Computed values

HSEsol+SOC gives Rh2Sn (Pnma) a DOS near E$_{F}$ (about ±0.4 eV) of 0.516 states/eV per atom.
optPBE-vdW gives Ni$_\text{Co}$ (next to 4 Si) in Y$_{2}$Co$_{4}$Si$_{3}$P (P4mm) (1 out of 16) a DOS near E$_{F}$ (about ±0.4 eV) of 0.663 states/eV per atom, an electron spin polarization in an energy window around E$_{F}$ of 6.19 % and a maximum local spin moment of 0.274 μ_B.
DFT (PBEsol) gives NiPt (C2/m) (remark: doubtful: it relaxed to a cell whose proportions differ from the given one's by over 8%) a DOS near E$_{F}$ (about ±0.4 eV) of 1.494 states/eV per atom, an electron spin polarization in an energy window around E$_{F}$ of -39.09 % and a maximum local spin moment of 0.727 μ_B. In the lab, Ni0.5Pt0.5 (alloy, Fm-3m) shows an ordered moment of 0.28 μB (for Ni, magnetic diffuse neutron scattering).
r2SCAN meta-GGA gives Sn$_\text{Mg}$ in Mg$_{2}$PdAu$_{6}$ (C2/m) (1 out of 8) a DOS near E$_{F}$ (about ±0.4 eV) of 0.279 states/eV per atom.
DFT (PBEsol) gives Sb$_\text{Si}$ in Zr$_{3}$Pd$_{4}$Ge$_{2}$Si$_{2}$ (C2/m) (1 out of 6) a DOS near E$_{F}$ (about ±0.4 eV) of 0.393 states/eV per atom.
DFT-LDA gives Pt$_{3}$Ir$_{2}$Co (Cmmm) a DOS near E$_{F}$ (about ±0.4 eV) of 1.463 states/eV per atom, an electron spin polarization in an energy window around E$_{F}$ of -8.40 % and a maximum local spin moment of 1.734 μ_B.
DFT (PBEsol) gives Hf$_{3}$Zr$_{3}$C$_{4}$N$_{2}$ (P$\bar{3}$m1) a DOS near E$_{F}$ (about ±0.4 eV) of 0.195 states/eV per atom.
optB88-vdW predicts that Sr$_{3}$Zn$_{2}$Al$_{7}$ (C2/m) has a DOS near E$_{F}$ (about ±0.4 eV) of 0.362 states/eV per atom.
r2SCAN meta-GGA predicts that V$_\text{Y}^{×}$ in Mg$_{3}$Y$_{3}$Au$_{2}$Ga (P$\bar{6}$2m) (27-atom supercell) has a DOS near E$_{F}$ (about ±0.4 eV) of 0.637 states/eV per atom.
DFT (PBEsol) gives Zr$_{6}$Co$_{6}$LiNi$_{2}$ (Immm) a DOS near E$_{F}$ (about ±0.4 eV) of 1.014 states/eV per atom and a formation energy referenced to the Immm phases of Zr$_{2}$Co$_{2}$Li and Zr$_{2}$Co$_{2}$Ni of -0.524 meV/atom.
HISS gives O$_\text{i}^{×}$ in Zr$_{5}$N$_{2}$ (P$\bar{1}$) (28-atom supercell) a DOS near E$_{F}$ (about ±0.4 eV) of 0.408 states/eV per atom.
MS0 gives BaPd$_{2}$Al (R$\bar{3}$m) a DOS near E$_{F}$ (about ±0.4 eV) of 0.457 states/eV per atom.